First-principles data

Ga₄AlSbAs₄ (No. 160) was studied in MACE-MPA-0 (machine-learned potential), where its lowest optical phonon at the zone centre (negative if imaginary) equals 36.25 cm⁻¹. CsRbLi₂Hg₂Te₄ (No. 35) was studied in HISS+SOC, where its calculated band gap equals 2.50 eV. MgZr₃Ti₂ (No. 123) was studied in PET-OMat-S (machine-learned potential) (remark: without LO-TO splitting), where its highest zone-center phonon frequency equals 212 cm-1. Within r²SCAN+rVV10, AlBr₂I (No. 2) (at 2 GPa) is found to have a calculated band gap of 4.02 eV. Au2AgZn (P4/mmm) (at 9 GPa) was studied in BLYP (remark: doubtful: it relaxed to a cell whose proportions differ from the given one's by over 8%), where its density of states within about 0.2 eV of the Fermi level equals 0.271 states/eV per atom and its mean Fermi velocity equals 11.48 10⁵ m/s. SrPtZn (No. 187) was studied in DFT-r2SCAN, where its phonon-limited resistivity at 300 K equals 11.2 μΩ cm. Within DFT-PBEsol, B₇N₄P₃ (No. 119) is found to have a shear modulus (Hill average) of 228.6 GPa, a Young's modulus (Hill average) of 528.0 GPa, an elastic constant C11 of 565.4 GPa, an elastic constant C12 of 57.99 GPa and an elastic constant C13 of 133.4 GPa. marcasite-type RuSb2 (Pnnm) was studied in TM, where its formation energy equals -0.33 eV/atom. As measured, it has a formation enthalpy of -50.4 kJ/mol, or -0.174 eV per atom (give or take 0.016, by direct synthesis calorimetry).